Calculated properties

Q: What does r2SCAN give for BeMn2O3 in Imm2, #44 (in the BeZn2O3 lattice)?
A: The mean distance to the nearest neighbour is 1.737 Å and the mean distance from the Mn site to its 4 nearest neighbours is 1.988 Å.

Q: What does SevenNet-l3i5 (machine-learned potential) give for Ba2MgZnGe2 in P-4m2, #115?
A: The volume is 28.5 Å³/atom.

Q: What does LDA give for L10 MgIn?
A: The density of states within about 0.2 eV of the Fermi level is 0.367 states/eV per atom and the mean Fermi velocity is 13.41 10⁵ m/s.

Task: estimate the PBEsol result for In3Ga2As4P in R3m, #160.
Answer: lowest optical phonon at the zone centre (negative if imaginary) 33.53 cm⁻¹, mean lattice thermal conductivity at 300 K 15.60 W/(m K), lattice thermal conductivity across the c axis at 300 K 16.49 W/(m K) and mean lattice thermal conductivity at 300 K with a single isotope of each element 15.69 W/(m K)

Task: estimate the PET-OMat-S (machine-learned potential) result for Ge3SSeTe in Cm, #8.
Answer: shear modulus (Hill average) 18.49 GPa, Young's modulus (Hill average) 46.54 GPa, Poisson's ratio (Hill average) 0.258, longitudinal speed of sound in a polycrystal 3.329 km/s, transverse speed of sound in a polycrystal 1.900 km/s and elastic Debye temperature 216.0 K

Q: What does PBEsol give for Ca4LaYSe6 in C2/m, #12?
A: The bulk modulus is 60 GPa.

Q: What does vdW-DF3-opt1 give for InN in F-43m (remark: without LO-TO splitting)?
A: The highest zone-center phonon is 449 cm-1.
Experimentally, InN (F-43m) has a highest zone-centre phonon of 457 cm⁻¹ (film, Raman scattering).

Q: What does MACE-MPA-0 (machine-learned potential) give for Ca3AlO in Pm-3m, #221 (under uniaxial strain of +0.5% in the [110] direction) (remark: without LO-TO splitting)?
A: The highest zone-center phonon is 263 cm-1.

Q: What does DD-RSH-CAM give for Sn2TaNbO7 in Cm (+3% uniaxial strain along [001], other dimensions held)?
A: The calculated band gap is 3.28 eV.

Task: estimate the mBEEF result for Ca3Mg2Al in P4/mmm, #123.
Answer: volume 29.6 Å³/atom

Q: What does r2SCAN give for Pd2InGa in Fm-3m, #225?
A: The volume is 16.1 Å³/atom.

Q: What does SevenNet-l3i5 (machine-learned potential) give for CaMnSi2O6 in R-3, #148?
A: The volume is 13.2 Å³/atom.
Measurements on CaMnSi2O6 (C2/c) find a volume of 11.65 Å³/atom (diffraction).